In2GaP3 [P3m1] by GFN1-xTB (tight binding) -> cell volume per atom 25 A^3/atom
CoNi3Si8 [Pm-3m], (001)-plane biaxial strain: -0.75% by DFT (PBEsol) -> energy relative to the unstrained structure 1.034 meV/atom, avg. in-plane stress (+ = tension) -1.636 GPa
Al2B4N3P3 [Cm] by DFT (PBEsol) -> E_f -0.5 eV atom⁻¹
Ga2PAs [Pmn21], +1% biaxial strain in the (001) plane by GFN1-xTB (tight binding) (remark: without LO-TO splitting) -> highest Γ-point phonon frequency 315 cm⁻¹
PbZnSe2 [R3m] by TASK -> calculated E_gap 1.6 eV
CdSnN2 [P-4m2], in the ZnSnN2 lattice by DFT (PBE) -> B0 219 GPa
InTe [C2/m] by HSE06@PBE (remark: doubtful: the step to a band edge, which was taken from another method's bands, may not hold here) -> calculated E_gap 0.5 eV; vs expt.: InTe (I4/mcm): band gap = 0.22 eV (polycrystal, optical absorption)
ZrSi4GeN8 [I-4], +1.6% biaxial strain in the (001) plane, other dimensions held by GFN1-xTB (tight binding) -> electron effective mass 0.88 m_0
Zr4CP4 [I4/mmm], in the Zr4CAs4 lattice by DFT (PBEsol) -> mean nearest-neighbour distance 2.507 Å, mean distance between the P site and its first-shell neighbors 2.694 Å
chalcopyrite ZnGeAs2 [I-42d] by WC -> elastic stiffness coefficient c44 50.91 GPa, Hill-averaged Poisson ratio 0.277, polycrystalline longitudinal sound velocity 4.906 km s⁻¹, transverse sound velocity vt of the polycrystalline aggregate 2.725 km s⁻¹, θD from elastic constants 318.7 K; vs expt.: transverse speed of sound = 2.73 km/s, Debye temperature = 263 K (from elastic constants)
La2OSe2 [Pnma], on the lattice of Gd2OSe2 by hybrid DFT (HSE06) -> calculated direct band gap 2.030 eV
Pd3Ni [C2/c] by DFT (r2SCAN) -> mean density of states in a window of roughly ±0.2 eV centred on EF 0.829 states/eV per atom, spin polarization P close to the Fermi level -59.36 %, highest spin moment of any atom 1.144 μ_B
rock-salt PbTe [Fm-3m], +1% uniaxial strain along [001] by GFN1-xTB (tight binding) -> cell volume per atom 30 A^3/atom; vs expt.: unstrained PbTe (Fm-3m): volume = 33.90 Å³/atom (diffraction)
Sn2PtSSe5, 2D slab by DFT-LDA (remark: doubtful) -> CBM depth below vacuum 5.0 eV
CdC6 [P6/mmm], pressure: 3 GPa by PET-OMat-S (machine-learned potential) (remark: doubtful: it relaxed to a cell whose proportions differ from the given one's by over 8%) -> cell volume per atom 16 A^3/atom
Th2N2Se [I4/mmm] by DFT (PBEsol) -> cell volume per atom 20 A^3/atom
Sc4InN5 [R-3m], uniaxially strained by -1% along [11-20] by DFT-LDA -> energy relative to the unstrained structure 1.458 meV/atom, uniaxial normal stress (compression negative) -3.996 GPa
AlTaO4 [I41/amd] by PET-OMAD-S (machine-learned potential) -> lowest q = 0 optical phonon frequency ν_opt (minus sign if imaginary) 134.9 cm⁻¹
MgZnO2 [R3m], (0001)-plane biaxial strain: +2.4% by DFT (PBEsol) (remark: doubtful) -> directional harmonic mean hole mass ⟨1/mh*⟩⁻¹ 0.662 m_0
CdMgTe2 [Pmmm], in the CdMnTe2 lattice by PW91 -> calculated E_gap 0.0 eV
α-Ti [P63/mmc], at 4 GPa by DFT (PBEsol) -> volume change -3.139 %
rock-salt HfC, (001)-plane biaxial strain: +2% by DFT (r2SCAN) -> lowest q = 0 optical phonon frequency ν_opt (minus sign if imaginary) 359.6 cm⁻¹
HfMoN2 [P-6m2], uniaxially strained by -1% along [1-100] by MACE-MPA-0 (machine-learned potential) -> cell volume per atom 11 A^3/atom
WAg [Cmmm] by DFT-LDA -> E_f 0.6 eV atom⁻¹